First-principles data

SrRu2SiP (I4mm) / PET-OMat-S (machine-learned potential) / Voigt–Reuss–Hill shear modulus 66.02 GPa / Young's modulus (Voigt–Reuss–Hill average) 155.0 GPa / c11 230.2 GPa / c12 82.06 GPa / c13 32.69 GPa / c33 78.14 GPa
Mg2TeSe (P-4m2) / DFT-PBEsol / Voigt–Reuss–Hill shear modulus 13.07 GPa / Young's modulus (Voigt–Reuss–Hill average) 35.50 GPa / highest Γ-point phonon frequency of the simulation cell 300.8 cm^-1 / ΔE_mix vs. F-43m MgTe and F-43m MgSe 17.82 meV/atom / Poisson's ratio ν_H in the Hill approximation 0.358 / longitudinal sound speed in the polycrystalline material 4.061 km s⁻¹
V3Ta2TiC6 (P4mm) / SevenNet-0 (machine-learned potential) / Voigt–Reuss–Hill shear modulus 89.93 GPa / Young's modulus (Voigt–Reuss–Hill average) 245.8 GPa / c11 417.1 GPa / c12 289.4 GPa / c13 194.0 GPa / c33 587.0 GPa
InGa4Sb5 (Imm2) / DFT-PBEsol / Voigt–Reuss–Hill shear modulus 28.28 GPa / Young's modulus (Voigt–Reuss–Hill average) 71.23 GPa / Poisson's ratio ν_H in the Hill approximation 0.260 / Vickers hardness (empirical model) 4.270 GPa / longitudinal sound speed in the polycrystalline material 3.939 km s⁻¹ / transverse sound velocity v_t of the polycrystalline aggregate 2.245 km s⁻¹
ScCoZn (Imma) / PET-OMat-S (machine-learned potential) / Voigt–Reuss–Hill shear modulus 42.65 GPa / Young's modulus (Voigt–Reuss–Hill average) 113.6 GPa / Poisson's ratio ν_H in the Hill approximation 0.332 / longitudinal sound speed in the polycrystalline material 5.217 km s⁻¹ / transverse sound velocity v_t of the polycrystalline aggregate 2.616 km s⁻¹ / elastic Debye temperature θ_D 353.9 K
ScGa2N3 (Imm2) / DFT-PBEsol / Voigt–Reuss–Hill shear modulus 62.81 GPa / Young's modulus (Voigt–Reuss–Hill average) 167.7 GPa / Poisson's ratio ν_H in the Hill approximation 0.335 / longitudinal sound speed in the polycrystalline material 7.048 km s⁻¹ / transverse sound velocity v_t of the polycrystalline aggregate 3.510 km s⁻¹
Zr3NbV4Ge4 (I4mm) / PET-MAD-S 1.6 (machine-learned potential) / Voigt–Reuss–Hill shear modulus 54.98 GPa / Young's modulus (Voigt–Reuss–Hill average) 146.3 GPa / c11 298.8 GPa / c12 39.20 GPa / c13 81.66 GPa / c33 292.8 GPa
KCd2InTeSe3 (Cm) / MACE-MPA-0 (machine-learned potential) / Voigt–Reuss–Hill shear modulus 7.06 GPa / Young's modulus (Voigt–Reuss–Hill average) 19.31 GPa / highest Γ-point phonon frequency of the simulation cell 198.2 cm^-1 / Poisson's ratio ν_H in the Hill approximation 0.368 / longitudinal sound speed in the polycrystalline material 2.728 km s⁻¹ / transverse sound velocity v_t of the polycrystalline aggregate 1.248 km s⁻¹
SrIn2SnO6 (R3) / DFT-PBEsol / Voigt–Reuss–Hill shear modulus 53.50 GPa / Young's modulus (Voigt–Reuss–Hill average) 142.4 GPa / c11 238.8 GPa / c12 129.4 GPa / c13 90.32 GPa / c33 187.4 GPa
Cd4Zn2Se2Te3S (P1) / PET-MAD-S 1.6 (machine-learned potential) / Voigt–Reuss–Hill shear modulus 17.07 GPa / Young's modulus (Voigt–Reuss–Hill average) 45.66 GPa / highest Γ-point phonon frequency of the simulation cell 276.3 cm^-1 / ΔE_mix vs. Cmc21 Cd2ZnSeTe2 and Cmc21 Cd2ZnSeS2 11.88 meV/atom / Poisson's ratio ν_H in the Hill approximation 0.337 / longitudinal sound speed in the polycrystalline material 3.550 km s⁻¹
CaPb2Br6 (C2/m) / vdW-DF-C09 / Voigt–Reuss–Hill shear modulus 9.61 GPa / Young's modulus (Voigt–Reuss–Hill average) 25.67 GPa / Poisson's ratio ν_H in the Hill approximation 0.335
Al3P2As (C222) / GFN1-xTB (tight binding) / Voigt–Reuss–Hill shear modulus 35.14 GPa / Young's modulus (Voigt–Reuss–Hill average) 90.18 GPa / Poisson's ratio ν_H in the Hill approximation 0.283 / Vickers hardness (empirical model) 5.307 GPa / longitudinal sound speed in the polycrystalline material 6.426 km s⁻¹ / transverse sound velocity v_t of the polycrystalline aggregate 3.535 km s⁻¹
zinc-blende gallium antimonide (F-43m), external pressure of 2 GPa / PET-OMAD-S (machine-learned potential) / Voigt–Reuss–Hill shear modulus 26.17 GPa / Young's modulus (Voigt–Reuss–Hill average) 68.15 GPa / c11 79.55 GPa / c12 46.24 GPa / c44 35.44 GPa / Poisson's ratio ν_H in the Hill approximation 0.302 [experiment: GaSb (F-43m) at ambient pressure: shear modulus 34.2 GPa (isotropic average of measured elastic constants), Young's modulus 85 GPa (polycrystal, 298 K), C11 88.34 GPa (single crystal, 300 K), C12 41.2 GPa (302 K, ultrasonic pulse-echo); GaSb (cubic, F-43m) at ambient pressure: C44 43.22 GPa; GaSb (zincblende, F-43m) at ambient pressure: Poisson's ratio 0.31]
AlIrF6 (R-3) / DFT-PBEsol / Voigt–Reuss–Hill shear modulus 40.78 GPa / Young's modulus (Voigt–Reuss–Hill average) 95.84 GPa / highest Γ-point phonon frequency of the simulation cell 663.7 cm^-1 / ΔE_mix vs. R-3c IrF3 and R-3c AlF3 51.63 meV/atom / longitudinal sound speed in the polycrystalline material 4.131 km s⁻¹ / transverse sound velocity v_t of the polycrystalline aggregate 2.592 km s⁻¹
ScTi2Al4 (I4/mmm) / PET-MAD-S 1.6 (machine-learned potential) / Voigt–Reuss–Hill shear modulus 61.63 GPa / Young's modulus (Voigt–Reuss–Hill average) 150.8 GPa / c11 176.0 GPa / c12 66.16 GPa / c13 57.21 GPa / c33 120.0 GPa
Pb2CdSnS4 (R3m) / PET-OMat-S (machine-learned potential) / Voigt–Reuss–Hill shear modulus 17.04 GPa / Young's modulus (Voigt–Reuss–Hill average) 46.40 GPa / c11 74.02 GPa / c12 47.95 GPa / c13 44.11 GPa / c33 82.59 GPa
TaNi5 (Cmmm) / EAM (force field) / Voigt–Reuss–Hill shear modulus 89.14 GPa / Young's modulus (Voigt–Reuss–Hill average) 233.4 GPa / Poisson's ratio ν_H in the Hill approximation 0.309 / longitudinal sound speed in the polycrystalline material 5.330 km s⁻¹ / transverse sound velocity v_t of the polycrystalline aggregate 2.802 km s⁻¹ / elastic Debye temperature θ_D 412.5 K
Ba2Zn3Ag (R-3m) / SevenNet-l3i5 (machine-learned potential) / Voigt–Reuss–Hill shear modulus 10.39 GPa / Young's modulus (Voigt–Reuss–Hill average) 28.19 GPa / c11 44.92 GPa / c12 27.97 GPa / c13 26.92 GPa / c33 42.50 GPa
MgCaTe2 (P4/mmm) / PET-OMAD-S (machine-learned potential) / Voigt–Reuss–Hill shear modulus 28.53 GPa / Young's modulus (Voigt–Reuss–Hill average) 71.22 GPa / c11 84.19 GPa / c12 37.44 GPa / c13 19.94 GPa / c33 101.1 GPa
Y2Si2S7 (C2/m) / SevenNet-l3i5 (machine-learned potential) / Voigt–Reuss–Hill shear modulus 22.21 GPa / Young's modulus (Voigt–Reuss–Hill average) 58.51 GPa / Poisson's ratio ν_H in the Hill approximation 0.317 / longitudinal sound speed in the polycrystalline material 5.469 km s⁻¹ / transverse sound velocity v_t of the polycrystalline aggregate 2.830 km s⁻¹ / elastic Debye temperature θ_D 322.8 K
BeZnSnSiP4 (I-4) / PET-MAD-S 1.6 (machine-learned potential) / Voigt–Reuss–Hill shear modulus 50.56 GPa / Young's modulus (Voigt–Reuss–Hill average) 124.9 GPa / c11 123.9 GPa / c12 53.60 GPa / c13 55.93 GPa / c33 128.7 GPa
BaSr2Te3 (P-3m1) / DFT-r2SCAN / Voigt–Reuss–Hill shear modulus 20.61 GPa / Young's modulus (Voigt–Reuss–Hill average) 51.28 GPa / c11 58.96 GPa / c12 17.26 GPa / c13 23.68 GPa
cadmium oxide (P63/mmc) / PET-OMAD-S (machine-learned potential) / Voigt–Reuss–Hill shear modulus 23.17 GPa / Young's modulus (Voigt–Reuss–Hill average) 65.17 GPa / total energy with respect to the NaCl-type structure 30.34 meV/atom / Poisson's ratio ν_H in the Hill approximation 0.406 / longitudinal sound speed in the polycrystalline material 4.579 km s⁻¹ / transverse sound velocity v_t of the polycrystalline aggregate 1.820 km s⁻¹
ZrSi2O6 (C2/m) / DFT-PBEsol / Voigt–Reuss–Hill shear modulus 124.0 GPa / Young's modulus (Voigt–Reuss–Hill average) 315.0 GPa / Poisson's ratio ν_H in the Hill approximation 0.270 / longitudinal sound speed in the polycrystalline material 9.256 km s⁻¹ / transverse sound velocity v_t of the polycrystalline aggregate 5.193 km s⁻¹